According to PBEsol, GaSb-I has a volume of 28.6 Å³/atom.
According to PBE, Zn2Hg3SeTe4 (Cm) has a volume of 32.4 Å³/atom.
According to PET-OMat-S (machine-learned potential), AuCuSn2 (P-3m1) has a volume of 21.6 Å³/atom.
According to LDA, LiRbO (P63/mmc) has a volume of 14.3 Å³/atom. Measurements on LiRbO (Pnma) find a volume of 17.11 Å³/atom (diffraction).